When Na2LiInCl6 (space group R3) is calculated with DFT-PBEsol, the average ε<sub>∞</sub> is 2.715, the n<sub>avg</sub> (long-wavelength limit, mean over directions) is 1.648 and the optical anisotropy Δn (n<sub>e</sub> − n<sub>o</sub>) is -0.086. When cubic Lu<sub>4</sub>NO<sub>3</sub> (space group Pm-3m, No. 221) is calculated with hybrid DFT (HSE06), the min. optical phonon freq. at Γ (imag. as negative) is 118.4 cm-1. We ran hybrid DFT (HSE06) on zinc-blende AlP (space group F-43m) (+0.5% biaxial strain in the (110) plane) and found that its theoretical E<sub>gap</sub> is 2.3 eV. Experiment gives unstrained AlP (F-43m) a band gap of 2.45 eV (300 K, indirect). We ran DFT (r2SCAN) on cubic PdFe<sub>4</sub>Zr (space group F-43m, No. 216) and found that its volume per atom is 14 Å3/atom. When TiTaC2 (space group R3m) is calculated with DFT (r2SCAN), the formation energy is -0.7 eV atom⁻¹. When rhombohedral TiIn<sub>2</sub>CaO<sub>6</sub> (space group R3, No. 146) (at p = 3 GPa) is calculated with DFT-PBEsol (remark: without LO-TO splitting), the ω<sub>max</sub>(Γ) is 645 cm-1. When hexagonal LaCsS<sub>2</sub> (space group P6<sub>3</sub>/mmc, No. 194) is calculated with DFT (r2SCAN), the volume per atom is 33 Å3/atom. We ran DFT (r2SCAN) on rhombohedral Ti<sub>2</sub>NAs (space group R3m, No. 160) and found that its ρ<sub>ab</sub> (phonon-limited, 300 K) is 21.66 uOhm cm, its e-ph resistivity at 300 K (I ∥ c) is 27.54 uOhm cm, its electron-phonon coupling parameter is 0.149 and its 300 K electron mean free path is 18.43 nm. We ran optB88-vdW on Cr3WSb8 (space group P422) and found that its magnetization M is 0.7 μ_B/atom. We ran HISS on rhombohedral ordered Sn<sub>0.6</sub>Ge<sub>0.4</sub> (space group R3m, No. 160) and found that its volume per atom is 29 Å3/atom. We ran DFT (LDA) on NaVCl6 (space group R-3) (remark: doubtful: it relaxed to a cell whose proportions differ from the given one's by over 8%) and found that its volume per atom is 22 Å3/atom. We ran mBJ on Ge6S2SeTe3 (space group C2/m) and found that its theoretical direct band gap is 0.426 eV. We ran BEEF-vdW on tetragonal GaHf<sub>4</sub>Si (space group I422, No. 97) and found that its density of states N(E) averaged over approximately E<sub>F</sub> ± 0.4 eV is 0.818 states/eV per atom. When cubic InVF<sub>3</sub> (space group Pm-3m, No. 221) is calculated with PBEsol+U, the electron band mass is 0.39 m_0. When rhombohedral MoVC<sub>2</sub> (space group R3m, No. 160) is calculated with DFT (r2SCAN), the D<sub>calc</sub> is 7.328 g/cm3, the avg. NN distance r<sub>NN</sub> is 2.098 Å, the unit-cell edge length a is 2.944 Å, the cell length c is 15.48 Å and the average nearest-neighbor distance at the 6-coordinate V site is 2.098 Å. When tetragonal Rb<sub>2</sub>Ca<sub>2</sub>SbBi (space group P4mm, No. 99) (uniaxial [100] strain of -3%) is calculated with DFT-PBEsol (remark: without LO-TO splitting), the ω<sub>max</sub>(Γ) is 199 cm-1. We ran r²SCAN+SOC on tetragonal Ir<sub>4</sub>ScY<sub>3</sub> (space group P4/mmm, No. 123) and found that its formation energy is -0.9 eV atom⁻¹. When BeZn3SeTe3 (space group R3m) is calculated with DFT-PBEsol (remark: doubtful), the average ε<sub>∞</sub> is 8.315 and the n<sub>avg</sub> (long-wavelength limit, mean over directions) is 2.884. When Mo2IrCu (space group Fmmm) is calculated with hybrid DFT (HSE06), the density of states N(E) averaged over approximately E<sub>F</sub> ± 0.4 eV is 0.695 states/eV per atom and the Γ-point frequency of the computational cell's topmost phonon branch is 240.2 cm-1. We ran rev-vdW-DF2 on 2H-WS2 (space group P63/mmc) and found that its volume per atom is 18 Å3/atom. As measured, WS2 (P63/mmc) has a volume of 17.68 Å³/atom (diffraction). We ran DFT (LDA) on RbLaO2 (space group P63/mmc) (remark: doubtful: it includes the strain energy of another functional's geometry) and found that its formation energy is -2.9 eV atom⁻¹. We ran SCAN+rVV10 on Sc2ZnAl3 (space group R-3m) and found that its volume per atom is 17 Å3/atom. We ran PET-OMAD-S+D3(BJ) (machine-learned potential) on tetragonal InO (indium(II) oxide) (space group I4/mmm, No. 139) and found that its volume per atom is 18 Å3/atom. When tetragonal Ag<sub>4</sub>Pt<sub>4</sub>Pd (space group I4/mmm, No. 139) is calculated with SG4, the density of states N(E) averaged over approximately E<sub>F</sub> ± 0.4 eV is 0.793 states/eV per atom and the formation energy referenced to the I4/mmm phases of Pd<sub>5</sub>Ag<sub>4</sub> and Pt<sub>5</sub>Ag<sub>4</sub> is 6.983 meV atom⁻¹. We ran HSE06+D3(BJ) on 1T-TaSe2 (space group P-3m1) (+2% uniaxial strain along [1-100], other dimensions held) and found that its theoretical E<sub>gap</sub> is 0.0 eV. When unstrained TaSe2 (2H, P63/mmc) is measured, the band gap is 0 eV (a metal, no gap). When tetragonal CuPd<sub>2</sub>Nb (space group P4/mmm, No. 123) is calculated with HISS (remark: doubtful: it relaxed to a cell whose proportions differ from the given one's by over 8%), the B<sub>0</sub> is 161 GPa. When tetragonal AlCu<sub>5</sub>Hf (space group P4/mmm, No. 123) is calculated with DFT (LDA), the formation energy is 0.1 eV atom⁻¹. When rhombohedral Ra<sub>4</sub>AsP<sub>3</sub>H<sub>4</sub> (space group R3m, No. 160) is calculated with DFT (r2SCAN), the formation energy is -0.8 eV atom⁻¹. When tetragonal AgRh<sub>2</sub>Sc<sub>3</sub> (space group P4/mmm, No. 123) is calculated with MACE-MPA-0 (machine-learned potential), the Voigt–Reuss–Hill shear modulus is 38.73 GPa, the E<sub>Hill</sub> is 102.7 GPa, the elastic tensor component C<sub>11</sub> is 148.2 GPa, the elastic tensor component C<sub>12</sub> is 77.00 GPa, the elastic tensor component C<sub>13</sub> is 76.57 GPa and the elastic tensor component C<sub>33</sub> is 132.6 GPa. We ran hybrid DFT (HSE06) on trigonal Ir<sub>4</sub>Cu<sub>3</sub>Ge<sub>2</sub> (space group P-3m1, No. 164) and found that its density of states N(E) averaged over approximately E<sub>F</sub> ± 0.2 eV is 0.370 states/eV per atom. When Ti3Mn2Fe (space group P4/mmm) (-3% biaxial strain in the (001) plane) is calculated with DFT-PBEsol, the magnetization M is 0.0 μ_B/atom. When monoclinic MgSbO<sub>2</sub>F (space group P2<sub>1</sub>/m, No. 11) (uniaxial [001] strain of +2%) is calculated with vdW-DF, the volume per atom is 15 Å3/atom.